{"compound": "HfTaC2", "space_group": "P4/mmm", "method": "r²SCAN", "density of states within about 0.4 eV of the Fermi level [states/eV per atom]": 0.226}
{"compound": "Ti2HfCN2", "space_group": "Imm2", "method": "PBEsol", "lattice constant a [Å]": 3.080, "lattice constant b [Å]": 4.335, "lattice constant c [Å]": 9.254, "density [g/cm³]": 8.447, "mean distance to the nearest neighbour [Å]": 2.133, "shortest distance between two atoms [Å]": 2.109}
{"compound": "PtSeS", "space_group": "P3m1", "system": "neutral Pt vacancy (VPt) (next to 6 S), 36-atom host supercell", "method": "r²SCAN+D3(BJ)", "mean outward shift of the defect site's first shell of neighbours [Å]": 0.123, "largest shift of a host atom [Å]": 0.388}
{"compound": "InAlS3", "space_group": "Cm", "method": "PBE", "mean electron mass [electron masses]": 0.19}
{"compound": "TiCoGe", "space_group": "P-62m", "method": "LDA (VWN)", "net moment [μB per atom]": 0.00}
{"compound": "ZrRuNiSi2", "space_group": "I-4m2", "system": "neutral Si vacancy (VSi), 25-atom host supercell", "method": "PBE", "mean outward shift of the defect site's first shell of neighbours [Å]": -0.199, "largest shift of a host atom [Å]": 0.348}
{"compound": "MnFe3(010) surface", "space_group": "Cmmm", "system": "7.9 Å thick layer", "method": "SevenNet-l3i5 (machine-learned potential)", "surface energy [J/m²]": 1.83}
{"compound": "Ni2AlSb", "space_group": "Pmm2", "method": "PBE", "bulk modulus [GPa]": 118}
{"compound": "HfSiO4", "space_group": "Pmn21", "method": "PBE", "remark": "doubtful: it includes the strain energy of another functional's geometry", "energy of formation [eV per atom]": -2.97, "experiment": "HfSiO4 (I41/amd): formation enthalpy = -2050 kJ/mol (powder, 298 K, drop solution calorimetry)"}
{"compound": "RuAl2", "space_group": "I4/mmm", "method": "r²SCAN+rVV10", "remark": "doubtful: it includes the strain energy of another functional's geometry", "energy of formation [eV per atom]": -0.75}
{"compound": "TiNbAl6", "space_group": "C2/m", "system": "neutral Al vacancy (VAl) (next to 8 Al, 3 Nb and 1 Ti), 24-atom host supercell", "method": "r²SCAN", "mean outward shift of the defect site's first shell of neighbours [Å]": -0.037, "largest shift of a host atom [Å]": 0.131}
{"compound": "TaSSe", "space_group": "P63mc", "system": "two-dimensional crystal, 4L", "method": "optB86b-vdW", "remark": "doubtful", "work function [eV]": 5.67}
{"compound": "Cs2PtC2", "space_group": "P-3m1", "method": "PET-OMat-S (machine-learned potential)", "energy of formation [eV per atom]": -0.15}
{"compound": "CuSeO4", "space_group": "Cmcm", "method": "PBE+U", "largest spin moment on one atom [μB]": 0.743, "experiment": "CuSeO4 (Pnma): ordered moment = 0.9 μB (for Cu, 7.2 K)"}
{"compound": "Sc2YInO6", "space_group": "R3", "method": "LDA", "volume [Å³ per atom]": 12.1}
{"compound": "ordered Si0.75Ge0.25O2", "space_group": "C2", "method": "MACE-MPA-0+D3(BJ) (machine-learned potential)", "volume [Å³ per atom]": 14.3}
{"compound": "orthorhombic GeS", "space_group": "Pnma", "system": "sheet, 1 layer", "method": "optB86b-vdW", "electron affinity [eV]": 3.41, "experiment": "GeS (Pnma): electron affinity = 4.11 eV (photoemission ionisation energy minus band gap)"}
{"compound": "β-Zr2N2S", "system": "substitutional Sb on the S site (SbS), on 1 of 8 sublattice sites", "method": "mBJ", "remark": "doubtful: the moment doesn't fit the electron count, so bands are partly filled on this k-mesh", "net spin moment of the cell [μB]": 0.555, "largest spin moment on one atom [μB]": 0.150}
{"compound": "Co2CdSi", "space_group": "P4/mmm", "method": "PBE", "bulk modulus [GPa]": 157}
{"compound": "Ga4AsBi3", "space_group": "Amm2", "system": "substitutional S on the As site (SAs), on 1 of 4 sublattice sites", "method": "PBE", "density of states within about 0.4 eV of the Fermi level [states/eV per atom]": 0.184}
{"compound": "LiMgH3", "space_group": "R3c", "system": "neutral Mg-on-Li antisite defect (MgLi), 70-atom host supercell", "method": "PBEsol", "remark": "doubtful: the moment doesn't fit the electron count, so bands are partly filled on this k-mesh", "net spin moment of the cell [μB]": 0.748, "largest spin moment on one atom [μB]": 0.024}
{"compound": "Zn7Ag", "space_group": "P-6m2", "method": "r²SCAN", "volume [Å³ per atom]": 14.5}
{"compound": "Co4Pt3Pd", "space_group": "Cmmm", "method": "PBE", "density of states within about 0.4 eV of the Fermi level [states/eV per atom]": 1.161, "spin polarisation near the Fermi level [%]": -59.83, "largest spin moment on one atom [μB]": 1.883}
{"compound": "wurtzite GaAs(10-10) surface", "space_group": "P63mc", "system": "14.0 Å thick layer", "method": "PBE0@PBE", "theoretical smallest direct gap [eV]": 2.008, "experiment": "bulk GaAs (F-43m): band gap = 1.43 eV (bulk)"}
{"compound": "Cd2AsCl(11-20) surface", "space_group": "P3m1", "system": "4.4 Å thick layer", "method": "PBEsol", "ionization potential [eV]": 5.58}
{"compound": "GaTa4Se8", "space_group": "F-43m", "system": "neutral Se vacancy (3-fold site), 26-atom cell, from the pure elements", "method": "PBEsol", "defect formation energy [eV]": 3.41}
{"compound": "Al4N3P", "space_group": "Pm", "system": "Si substituting for N (site 1 of 3), under +1.5% of biaxial strain in the (001) plane (on the ordered crystal's own axes), 1 in 12", "method": "PBE", "lattice constant a [Å]": 5.407, "lattice constant b [Å]": 3.349, "lattice constant c [Å]": 5.914, "mean distance from the doped site to its 4 nearest neighbours [Å]": 2.349, "change in volume per atom [%]": 3.181}
{"compound": "ordered Hf0.25Ti0.75N", "space_group": "Pm-3m", "system": "neutral Ti vacancy (VTi), 32-atom host supercell", "method": "r²SCAN", "mean outward shift of the defect site's first shell of neighbours [Å]": 0.080, "largest shift of a host atom [Å]": 0.093}
{"compound": "GaAsP2Se6", "space_group": "R3", "system": "two-dimensional crystal, 1L nanosheet", "method": "rVV10", "energy of formation [eV per atom]": -0.01}
{"compound": "stishovite (SiO2)", "space_group": "P42/mnm", "system": "(100) surface, 6.3 Å film", "method": "PBEsol", "surface energy [J/m²]": 1.29, "experiment": "SiO2 (phase not stated): mean surface energy = 0.2577 J/m² (powder, filler surface in air, sum of dispersion and polar components, gravimetric wetting measurement)"}
{"compound": "ordered Ge1.5Si1.5N4", "space_group": "R-3m", "system": "substitutional Bi on the Ge site (BiGe), on 1 of 6 sublattice sites", "method": "PBE", "substitution energy [eV]": 5.61}
{"compound": "Ti5Nb", "space_group": "Cm", "method": "PBE", "energy of formation [eV per atom]": 0.05}